First-principles data

formula, symmetry, system, functional, remark, result, experimental value
tetragonal NbZrSr2O6, P4/mmm, in the Sr2TiNbO6 lattice, DFT-PBE, -, theoretical electronic band gap 0.00 eV, -
monoclinic Cu9MnBaP4, C2/m, -, DFT-PBE, -, a-axis lattice constant 23.56 angstrom; cell length b 3.853 angstrom; cell length c 9.752 angstrom; conventional-cell β 94.80 degrees, -
tetragonal Fe4MnB2P, I4/mcm, -, DFT (LDA), -, D(E) averaged from about 0.4 eV below to about 0.4 eV above EF 1.077 states/eV per atom; spin polarization near the Fermi level -14.75 %; maximum local spin moment 1.651 Bohr magnetons, -
Chevrel-phase Mo6LiSe8, R-3, "under biaxial strain of -4.5% in the (0001) plane, other dimensions fixed", DFT-PBEsol, -, D(E) averaged from about 0.4 eV below to about 0.4 eV above EF 0.485 states/eV per atom; energy difference ΔE with respect to the unstrained lattice 37.23 meV atom⁻¹; half-trace of the in-plane stress tensor (compression negative) -7.709 GPa, -
MgI2, -, "sheet, -0.8% uniaxial strain in its plane, at right angles to a shortest lattice vector", MACE-MPA-0 (machine-learned potential), -, energy difference ΔE with respect to the unstrained lattice 0.292 meV atom⁻¹; 2D uniaxial stress σ (positive in tension) -0.230 N/m, -
CoNi3Si4, R3, -, DFT-r2SCAN, -, DOS at EF 0.212 states/eV per atom, -
VNbC2, P-6m2, -, DFT-PBE, -, ΔHf -0.13 eV atom⁻¹, -
rhombohedral ordered Ge0.1Si0.9, R3m, "(0001) biaxial strain, ε = +1.5%", DFT-PBEsol, -, average electron effective mass 0.27 m₀, -
trigonal hafnium(IV) oxide, P3121, shear strain of +3% between the [11-20] and [1-100] directions, HSE06@PBE, -, theoretical electronic band gap 6.02 eV, "unstrained HfO2 (monoclinic, P21/c): band gap = 5.7 eV"
orthorhombic NiCo5Fe6, Pmmm, [010] axis strained uniaxially by +0.8%, DFT-PBE, -, D(E) averaged from about 0.4 eV below to about 0.4 eV above EF 0.842 states/eV per atom; spin polarization near the Fermi level -62.59 %; maximum local spin moment 2.808 Bohr magnetons; energy difference ΔE with respect to the unstrained lattice 0.293 meV atom⁻¹; uniaxial normal stress (compression negative) 0.915 GPa, -
rhombohedral AgLiCl3, R3c, -, PBE+D4, -, D(E) averaged from about 0.2 eV below to about 0.2 eV above EF 0.572 states/eV per atom, -
BiSb3SeTe5, R3m, -, DFT (LDA), doubtful: the gap is so narrow that the bands may be crossed or inverted, theoretical minimum vertical band gap 0.060 eV, -
trigonal MoCrN2, P-3m1, "under biaxial strain of +1% in the (10-10) plane, other dimensions fixed", DFT (LDA), doubtful, D(E) averaged from about 0.2 eV below to about 0.2 eV above EF 0.701 states/eV per atom; Fermi-surface average of vF 4.249 10⁵ m/s, -
"thiospinel cobalt(II,III) sulfide", -, "(001) biaxial strain, ε = +2%", PET-MAD-S 1.6 (machine-learned potential), -, V/N 14.4 A^3/atom, unstrained Co3S4 (Fd-3m): volume = 14.91 Å³/atom (diffraction)
hexagonal silicon(IV) oxide, P6322, "under biaxial strain of +2.4% in the (0001) plane, other dimensions fixed", revPBE, doubtful, hole conductivity effective mass (directional harmonic mean) 1.618 m₀, -
hexagonal chromium disilicide, -, -, DFT-PBE, -, hole conductivity effective mass (directional harmonic mean) 1.095 m₀, "hole mass = 3.2 m_e (C40, density-of-states)"
hexagonal V4ZrC3, P63/mmc, under an applied pressure of 5 GPa, DFT-r2SCAN, -, V/N 11.0 A^3/atom, -
tetragonal SnZrSr2O6, I4/m, [001] axis strained uniaxially by +0.8%, DFT-PBEsol, -, energy difference ΔE with respect to the unstrained lattice 0.658 meV atom⁻¹; uniaxial normal stress (compression negative) 2.112 GPa, -
monoclinic ordered Ge0.5Si0.5O2, C2, "(010) biaxial strain, ε = +3%", DFT-PBE, -, energy difference ΔE with respect to the unstrained lattice 7.746 meV atom⁻¹; half-trace of the in-plane stress tensor (compression negative) 2.719 GPa, -
monoclinic Nb2TaPO10, Pm, -, DFT-r2SCAN, -, average nearest-neighbor distance at the 5-coordinate P site 1.634 angstrom, -
BaAl2ZrO6, R32, -, MACE-MPA-0+D3(BJ) (machine-learned potential), without LO-TO splitting, highest phonon wavenumber at q = 0 (without LO–TO splitting) 749 cm^-1, -
monoclinic Y2GaBN4, Pm, -, DFT-PBE, -, theoretical electronic band gap 1.78 eV, -
tetragonal Ge2HfZrO6, P4/mmm, under an applied pressure of 10 GPa, DFT-PBE, -, V/N 13.2 A^3/atom, -
cubic BiCuLi2, Fm-3m, under an applied pressure of 4 GPa, DFT-PBEsol, -, minimum optical phonon frequency ω_min at the Γ point (imaginary modes negative) 69.24 cm^-1, -
orthorhombic Zr2LaKO6, Pmm2, under an applied pressure of 4 GPa, HSE06@PBE, -, theoretical electronic band gap 5.19 eV, -
tetragonal barium aluminum tantalate, P4/mmm, -, SevenNet-0+D3(BJ) (machine-learned potential), -, elastic tensor component C44 112.7 GPa; ν_VRH 0.232; polycrystalline longitudinal elastic wave velocity vl 6.257 km s⁻¹; aggregate shear-wave velocity VS 3.697 km s⁻¹; elastic-constant Debye temperature TD 519.1 K, -
hexagonal zirconium(IV) carbide, P63mc, -, MACE-MPA-0 (machine-learned potential), -, V/N 16.0 A^3/atom, "ZrC (Fm-3m): volume = 12.98 Å³/atom (298 K, diffraction)"
CaPbHf2O6, P4/mmm, on the lattice of CaPbTi2O6, DFT-r2SCAN, -, theoretical minimum vertical band gap 3.695 eV, -
TiTaRu2, P4/mmm, -, DFT-PBE, -, V/N 15.3 A^3/atom, -
CrMo5N6, P-3m1, -, DFT-PBEsol, -, D(E) averaged from about 0.4 eV below to about 0.4 eV above EF 0.565 states/eV per atom, -
monoclinic Sn2ZnGeO4, Cm, "(100) biaxial strain, ε = +1.2%", DFT-PBE, -, V/N 17.5 A^3/atom, -
rhombohedral ordered Ge0.25Sn0.75C, R3m, -, DFT-PBEsol, -, ρ 6.476 g/cm³; mean nearest-neighbour (NN) spacing 2.023 angstrom; a-axis lattice constant 3.159 angstrom; cell length c 42.45 angstrom; mean distance between the Sn site and its first-shell neighbors 2.136 angstrom, -